Computed values

[DFT-r2SCAN] CaCu3Ru4O12 (Im-3): density = 6.75 g/cm³, energy above competing phases = 5 meV/atom, cohesive energy = 4.93 eV/atom, states at Fermi level = 0.31 per eV per atom
[r²SCAN+rVV10] Al2SnCl8 (tin(II) tetrachloroaluminate) (C2/c, no. 15): theoretical least direct gap = 4.41 eV
[optB86b-vdW] SbSe (P-3m1, no. 164): volume = 27.8 Å³/atom
[DFT-r2SCAN] CaPd3O4 (Pm-3n, no. 223): volume = 11.9 Å³/atom; vs lab value: volume = 11.86 Å³/atom (diffraction)